First-principles data

Task: estimate the LDA result for BiCrI6 (C2).
Answer: magnetic moment 0.4 μB per atom

Q: What does PBEsol give for Ba4SiI4 (C2/m)?
A: The density is 4.323 g cm⁻³, the mean nearest-neighbour distance is 3.333 Å, the a is 16.64 Å, the unit-cell edge length b is 4.880 Å, the c-axis lattice parameter is 11.77 Å and the lattice parameter β (conventional cell) is 119.2 °.

Task: estimate the HSE06 result for CoOP (P2<sub>1</sub>3).
Answer: formation enthalpy -1.0 eV atom⁻¹

Q: What does SevenNet-l3i5 (machine-learned potential) give for the Mn-Ni-Cd compound MnNi<sub>6</sub>Cd (P4/mmm)?
A: The Hill shear modulus is 54.65 GPa, the modulus of elasticity (Hill average) is 146.3 GPa, the C<sub>11</sub> is 195.3 GPa, the C<sub>12</sub> is 101.5 GPa, the C<sub>13</sub> is 143.1 GPa and the C<sub>33</sub> is 217.0 GPa.

Task: estimate the r²SCAN result for zinc indium antimonide (Zn<sub>2</sub>InSb<sub>2</sub>) (I4/mmm).
Answer: density 6.407 g cm⁻³, mean nearest-neighbour distance 2.884 Å, a 4.042 Å, c-axis lattice parameter 15.52 Å and shortest interatomic distance involving In 3.518 Å

Q: What does r2SCAN+rVV10 give for C<sub>3</sub>H<sub>5</sub>N<sub>3</sub>O<sub>8</sub> (Cmc2<sub>1</sub>) (under biaxial strain of -1.5% in the (001) plane)?
A: The V/N is 10 Å^3/atom.
As measured, unstrained C3H5N3O8 (Cmc21) has a volume of 10.48 Å³/atom (293 K, diffraction).

Q: What does PET-OMAD-S (machine-learned potential) give for chalcopyrite AISe (under biaxial strain of -0.5% in the (110) plane)?
A: The energy difference ΔE with respect to the unstrained lattice is 0.299 meV per atom and the avg. in-plane stress (+ = tension) is -0.353 GPa.

Q: What does M06-SX give for Cd3HgTe4 (Fmm2) (+1.5% uniaxial strain along [110])?
A: The calculated bandgap energy is 1.1 eV.
In the lab, Cd0.75Hg0.25Te (alloy, F-43m) shows an optical gap of 1.15 eV (film, electrodeposited as x = 0.72, annealed at 300 C with Hg loss, optical absorption).

Q: What does r²SCAN give for UNi5 (F-43m) (+2% biaxial strain in the (001) plane)?
A: The lowest optical-branch frequency at the BZ center (negative for an imaginary mode) is 85.39 cm-1.

Task: estimate the r²SCAN result for palladium telluride (PdTe<sub>5</sub>) (C2/m) ((001) in-plane biaxial strain of +2%, no out-of-plane cell relaxation).
Answer: mean nearest-neighbour distance 2.816 Å, shortest Te–X distance (X in the first shell) 2.705 Å and largest Te–ligand distance in the first coordination shell 3.774 Å

Task: estimate the TPSS result for MoAg (Pm-3m) (remark: doubtful: it includes the strain energy of another functional's geometry).
Answer: formation enthalpy 1.0 eV atom⁻¹

Q: What does MACE-MPA-0 (machine-learned potential) give for barium yttrium tantalate (Ba<sub>2</sub>YTaO<sub>6</sub>) (P4/mmm) (remark: without LO-TO splitting)?
A: The top zone-centre optical mode is 771 cm-1.

Q: What does PBEsol+D3(BJ) give for Ba2ZnSeO6 (Fm-3m)?
A: The calculated bandgap energy is 0.0 eV.

Q: What does PBEsol give for the Ti-Mo-Co compound Ti<sub>2</sub>Mo<sub>5</sub>Co (Pmmm) (+2% uniaxial strain parallel to [100])?
A: The a is 3.174 Å, the unit-cell edge length b is 4.345 Å, the c-axis lattice parameter is 8.576 Å, the density is 8.906 g cm⁻³, the mean nearest-neighbour distance is 2.623 Å and the shortest Co–X distance (X in the first shell) is 2.594 Å.

Task: estimate the r²SCAN result for Ru3Ni3GeSi5 (P4mm).
Answer: formation enthalpy -0.4 eV atom⁻¹

Q: What does EAM (force field) give for the Ti-W-Cu compound Ti<sub>3</sub>WCu<sub>3</sub> (R3m)?
A: The C<sub>44</sub> is 36.56 GPa, the VRH Poisson's ratio is 0.361, the polycrystalline longitudinal sound velocity is 4.497 km s⁻¹, the polycrystalline transverse sound velocity is 2.097 km s⁻¹ and the θ<sub>D</sub> from elastic constants is 281.1 K.

Q: What does r2SCAN+D3(BJ) give for C<sub>4</sub>H<sub>4</sub>I<sub>2</sub>CdN<sub>2</sub> (C2/c)?
A: The V/N is 16 Å^3/atom.

Task: estimate the rev-vdW-DF2 result for Ga<sub>2</sub>In<sub>2</sub>SSe<sub>3</sub> (Pm) (under biaxial strain of -3.6% in the (001) plane).
Answer: hole effective mass (harmonic mean over directions) 0.291 m₀, energy difference ΔE with respect to the unstrained lattice 20.87 meV per atom and avg. in-plane stress (+ = tension) -3.647 GPa

Q: What does HSE06 give for gadolinium palladium phosphide (GdPd<sub>2</sub>P<sub>2</sub>) (I4/mmm) (at the lattice parameters of GdNi<sub>2</sub>P<sub>2</sub>)?
A: The magnetic moment is 1.4 μB per atom.

Task: estimate the SevenNet-l3i5 (machine-learned potential) result for lanthanum yttrium copper oxide (La<sub>2</sub>YCu<sub>3</sub>O<sub>6</sub>) (C2/m) (under biaxial strain of +1.5% in the (001) plane).
Answer: V/N 18 Å^3/atom

Q: What does PBEsol give for alpha-cristobalite silicon(IV) oxide (+4.5% [001]/[110] shear strain)?
A: The calculated E<sub>g</sub> (direct) is 5.471 eV.
Measurements on unstrained SiO2 (P42/mnm) find an optical gap of 8.75 eV (single crystal, 290 K, optical absorption threshold).

Q: What does PBEsol give for the Au-Li compound AuLi<sub>2</sub> (Immm)?
A: The mean density of states in a window of roughly ±0.2 eV centred on E<sub>F</sub> is 0.277 states/eV per atom and the avg. Fermi velocity v<sub>F</sub> is 7.969 10⁵ m/s.

Q: What does PET-OMat-S (machine-learned potential) give for the Sc-Cr-Ir compound Sc<sub>6</sub>CrIr<sub>5</sub> (Immm)?
A: The Hill shear modulus is 60.27 GPa, the modulus of elasticity (Hill average) is 158.2 GPa, the VRH Poisson's ratio is 0.312, the polycrystalline longitudinal sound velocity is 4.601 km s⁻¹, the polycrystalline transverse sound velocity is 2.404 km s⁻¹ and the θ<sub>D</sub> from elastic constants is 311.2 K.

Q: What does HSE06+BSE give for InSeCl (Pmmn)?
A: The median optical excitation energy is 5.100 eV.

Q: What does HSE06 give for 3R-CuO<sub>2</sub>Y (under biaxial strain of +3% in the (0001) plane)?
A: The V/N is 16 Å^3/atom.

Q: What does PBEsol give for GeSe<sub>2</sub>Te<sub>3</sub>Y<sub>6</sub> (C2/m)?
A: The a is 7.171 Å, the unit-cell edge length b is 12.41 Å, the c-axis lattice parameter is 7.373 Å, the density is 6.134 g cm⁻³, the mean nearest-neighbour distance is 2.877 Å and the lattice parameter β (conventional cell) is 108.9 °.

Q: What does r²SCAN give for barium magnesium antimonide (Ba<sub>2</sub>Mg<sub>2</sub>Sb<sub>3</sub>) (C2/m) (remark: doubtful)?
A: The electron effective mass m* is 0.47 m₀.

Q: What does rVV10 give for C<sub>22</sub>H<sub>12</sub>S<sub>4</sub> (P-1) (remark: doubtful: the cell isn't fully relaxed)?
A: The V/N is 11 Å^3/atom.
As measured, it has a volume of 10.92 Å³/atom (93 K, diffraction).

Task: estimate the PBEsol+D3 result for magnesium zinc oxide (Mg<sub>2</sub>ZnO<sub>3</sub>) (P-3m1) (remark: doubtful: it includes the strain energy of another functional's geometry).
Answer: formation enthalpy -2.4 eV atom⁻¹

Task: estimate the EAM (force field) result for the Fe-Co-Ni-Pt compound FeCo<sub>2</sub>Ni<sub>2</sub>Pt (Amm2) (Amm2 atomic arrangement with 71% mixed pairs).
Answer: total-energy difference E − E(ordered Cm) 0.141 meV per atom

Task: estimate the CHGNet 0.3.0 (machine-learned potential) result for HfZrTi6Mn4 (I4/mmm).
Answer: V/N 16 Å^3/atom

Q: What does PET-OMAD-S (machine-learned potential) give for the Li-Zn compound Li<sub>4</sub>Zn<sub>3</sub> (P6/mmm)?
A: The Hill shear modulus is 18.24 GPa, the modulus of elasticity (Hill average) is 46.92 GPa, the structural energy difference relative to the I4/mmm form is -40.94 meV per atom and the VRH Poisson's ratio is 0.286.